First-principles data

Compound  Space group  Functional  Result  measured
NaCl-type YbS  -  rev-vdW-DF2  formation energy -2.2 eV per atom  formation enthalpy -97.9 kcal/mol (298 K)
ε-Cu$_3$Sn  Cmcm  RPBE  lattice constant a 5.601 Å; lattice constant b 49.271 Å; lattice constant c 4.380 Å  a = 5.521, b = 47.781, c = 4.334 Å (293 K, diffraction, on the paper's own axes)